First-principles data

According to DFT-PBEsol, hexagonal Sr₂Zn₂GeSn (P6̄m2) has a bulk modulus of 46 GPa.
According to DFT-PBEsol, orthorhombic SrCdZn₂In (Imm2) has a bulk modulus of 50 GPa.
At the DFT-r2SCAN level, hexagonal BaCuP (P6̄m2) shows a bulk modulus of 63 GPa.
According to DFT (LDA), tetragonal SbGaO₂S (P4mm) has a bulk modulus of 115 GPa.
According to SevenNet-l3i5 (machine-learned potential), Mo3Cu2 (I4/mmm) (remark: doubtful: it relaxed to a cell whose proportions differ from the given one's by over 8%) has a bulk modulus of 217 GPa.
According to MACE-MPA-0 (machine-learned potential), tetragonal diindium pentatelluride (I4/m) has a bulk modulus of 13 GPa.
According to DFT-r2SCAN, rhombohedral GaAlSe₃ (R32) has a bulk modulus of 79 GPa.
According to SevenNet-l3i5 (machine-learned potential), monoclinic CsKPdICl₃ (Pm) has a bulk modulus of 9 GPa.
At the DFT-PBEsol level, SrCdZn (P4/nmm) shows a bulk modulus of 36 GPa.
According to SevenNet-l3i5 (machine-learned potential), hexagonal Sc₂CAs (P6₃/mmc) has a bulk modulus of 116 GPa.
At the PET-OMAD-S (machine-learned potential) level, rock-salt CsBr (Fm-3m) shows a bulk modulus of 12 GPa. As measured, CsBr (Pm-3m) has a bulk modulus of 15.8 GPa (295 K, average of room-temperature measurements in Landolt-Börnstein).
At the DFT-PBEsol level, hexagonal Mg₃Pd₂CuGa₃ (P6̄2m) shows a bulk modulus of 93 GPa.
According to DFT-PBEsol, HfNiCu (I4mm) has a bulk modulus of 165 GPa.
According to PET-MAD-S 1.6 (machine-learned potential), monoclinic Fr₂Cs₃RbH₆ (Cm) has a bulk modulus of 11 GPa.
At the MACE-MPA-0 (machine-learned potential) level, orthorhombic RuRh₂Zn (Cmmm) shows a bulk modulus of 226 GPa.
According to DFT-PBEsol, orthorhombic Sc₄SnSiO₄ (Cmmm) has a bulk modulus of 82 GPa.
At the DFT-PBEsol level, monoclinic MgPbSn₄Se₆ (P2/m) shows a bulk modulus of 56 GPa.
At the MACE-MPA-0 (machine-learned potential) level, rhombohedral MgGeSe₃ (R3̄) shows a bulk modulus of 51 GPa.
According to PET-OMAD-S (machine-learned potential), monoclinic Ge₄S₂SeTe (Cm) has a bulk modulus of 42 GPa.
At the DFT-HSE06 level, tetragonal ScRh₂Ni (P4/mmm) shows a bulk modulus of 189 GPa.
At the PET-MAD-S 1.6 (machine-learned potential) level, cubic Ti₃InB (Pm3̄m) shows a bulk modulus of 140 GPa.
According to PET-OMAD-S+D3(BJ) (machine-learned potential), trigonal ScAg₂InO₄ (P3̄m1) has a bulk modulus of 134 GPa.
At the DFT-PBEsol level, orthorhombic K₅H₄Cl (Immm) shows a bulk modulus of 15 GPa.
According to PET-MAD-S 1.6+D3(BJ) (machine-learned potential), tetragonal Cs₂AlGaF₈ (I4/mmm) has a bulk modulus of 60 GPa.